Calculated properties

## MnSi2 [Fddd]
r²SCAN results
D_calc: 5.29 g cm⁻³
energy above the convex hull of competing phases: 125 meV/atom
E_coh per atom: 4.30 eV/atom
N(E_F): 0.14 per eV per atom
measured: MnSi2 (phase not stated): density = 5.24 g/cm³ (286 K)

## LiTiV2F15 [P2_1]
r²SCAN+U+rVV10 results
energy barrier for interlayer sliding: 12.06 meV/Å²

## BaY2AlO4N [I4/mcm]
an estimate of Ce³⁺'s light (PBEsol ΔSCF and a learned potential's force constants) results
estimated Ce³⁺ Stokes shift: 0.40 eV
estimated FWHM of each of the two Ce³⁺ emission bands at 300 K: 264 meV

## CaY4AgAlBi [P2_1/m]
r²SCAN results
formation enthalpy: -0.47 eV/atom